First-principles data

We ran r²SCAN+rVV10 on WOF4 (space group I4) and found that its magnetic moment is 0.00 μB per atom.

We ran DFT-PBEsol on U2VO7(PO4) (space group I-4m2) and found that its calculated smallest direct gap is 2.00 eV.

We ran hybrid DFT (HSE06) on Ag2Zn(CO3)2 (space group R-3) and found that its calculated VBM–CBM gap is 3.14 eV.

When KCdAu3(CN)6 (space group P312) is calculated with r²SCANh, the mean atomic volume is 19.9 A^3/atom. Experiment gives KCdAu3(CN)6 (P312) a volume of 19.53 Å³/atom (205 K, diffraction).

We ran hybrid DFT (HSE06) on FeVF6 (space group R-3) and found that its magnetic moment is 0.38 μB per atom.

When Sr4FeO5 (space group Pmmm) is calculated with r²SCAN+U+rVV10, the calculated VBM–CBM gap is 1.13 eV.

We ran r²SCAN+rVV10 on SnGeSeS (space group P63mc) and found that its mean atomic volume is 25.5 A^3/atom.

When W8AlGe (space group Cmmm) is calculated with DFT-PBE, the ρ_calc is 16.37 g/cc, the ΔE vs. competing phases is 118 meV per atom, the cohesive energy of the solid is 7.34 eV atom⁻¹ and the density of states at the Fermi energy is 0.53 per eV per atom.

We ran DFT (r2SCAN) on Sr2CrMoO5 (space group I4mm) and found that its magnetic moment is 0.00 μB per atom.

We ran r²SCAN+U on ZrMoI2Cl5 (space group P2/c) and found that its mean atomic volume is 37.2 A^3/atom.

We ran r²SCAN+rVV10 on InSiSe3 (space group C2/m) and found that its energy cost of selenium loss to the elemental solid is 0.89 eV per Se atom and its weight loss as selenium in the first decomposition step is 41.6 %.

We ran r²SCAN+rVV10 on Na5AgBi2 (space group Pmmn) and found that its ρ_calc is 4.71 g/cc, its ΔE vs. competing phases is 38 meV per atom, its cohesive energy of the solid is 2.12 eV atom⁻¹ and its density of states at the Fermi energy is 0.01 per eV per atom.

When WMn3B4 (space group Cm) is calculated with DFT-PBE, the ΔEf is -0.41 eV atom⁻¹.

We ran DFT-PBE on V3N2 (space group I4/mmm) and found that its magnetic moment is 0.00 μB per atom.

We ran r²SCAN+U+rVV10 on NaMnVBr6 (space group C2) and found that its ΔEf is -1.27 eV atom⁻¹.

When UO2(OH)2·H2O (space group Pnc2) is calculated with r²SCAN+rVV10, the effective electron mass mn* in the direction of lowest mass is 31.87 mₑ, the electron DOS mass is 35.27 mₑ, the vertical energy gap from the conduction band edge to the next band up is 0.00 eV, the minimum energy separation to the next conduction band for states near the CBM is 0.00 eV, the mh* along the lightest direction is 3.95 mₑ and the effective hole mass mh* along the direction of largest mass is 9.09 mₑ.

When UAuSi (space group P-6m2) is calculated with DFT (r2SCAN), the site magnetic moment (max.) is 2.53 μB, the saturation magnetization is 0.00 T, the magnitude of the spin polarization at the Fermi level is 0.0 % and the energy gain of the FM state over the most stable alternative spin configuration is -34 meV per magnetic atom.

When Bi2HgO2Se2 (space group P-4m2) is calculated with HSE06+D3, the mean atomic volume is 19.9 A^3/atom.

When RbNaAu2O4 (space group Cmmm) is calculated with r²SCAN+rVV10, the bulk modulus B is 45 GPa.

When Cs6Fe4O7Te2 (space group P-3m1) is calculated with r²SCAN+rVV10, the site magnetic moment (max.) is 3.43 μB, the saturation magnetization is 0.00 T and the energy gain of the FM state over the most stable alternative spin configuration is -468 meV per magnetic atom.

When Sr2WO5 (space group C2/m) is calculated with DFT (r2SCAN), the negative of the reaction energy for CO2 uptake is 2.01 eV per molecule and the CO2 uptake by weight in the first reaction step is 10.0 %.

We ran GW (G0W0 from HSE06) on Li5AuAs2 (space group Pmma) (start: HSE06) and found that its calculated VBM–CBM gap is 0.45 eV.

When Y(OH)Se (space group P63mc) is calculated with r²SCAN+rVV10, the mean atomic volume is 16.0 A^3/atom.

When ScTi2CuB5 (space group P-3m1) is calculated with DFT (r2SCAN), the shear modulus is 152 GPa and the E is 360 GPa.

When FeBrF2 (space group P42/mnm) is calculated with r²SCAN+U, the maximum altermagnetic spin splitting is 0.59 eV, the average AM spin splitting is 0.088 eV and the energy of the lowest non-altermagnetic order relative to the lowest altermagnetic order is 2.9 meV per magnetic atom.

We ran r²SCAN+rVV10 on Sr8Fe2O7N2 (space group C2/m) and found that its site magnetic moment (max.) is 2.75 μB, its saturation magnetization is 0.00 T and its energy gain of the FM state over the most stable alternative spin configuration is -217 meV per magnetic atom.

We ran r²SCAN+U on Cr2O3F (space group Amm2) and found that its mean atomic volume is 10.0 A^3/atom.

When Y3Pd2 (space group R-3) is calculated with DFT-PBEsol, the magnetic moment is 0.00 μB per atom.

When Cu2MnGeS4 (space group Pmn21) is calculated with a test of r²SCAN's magnetic order (no splitting calculated), the average altermagnetic splitting ⟨ΔE⟩ from HSE06 is 0.000 eV.

We ran r²SCANh on Li7N2Cl (space group P-3m1) and found that its magnetic moment is 0.00 μB per atom.

We ran r²SCAN+rVV10 on Ra2PbSn2S5 (space group P-1) and found that its ρ_calc is 5.98 g/cc, its ΔE vs. competing phases is 27 meV per atom and its cohesive energy of the solid is 4.15 eV atom⁻¹.

We ran r²SCAN+rVV10 on Na2LiSb (space group P4/nmm) and found that its ΔEf is -0.61 eV atom⁻¹.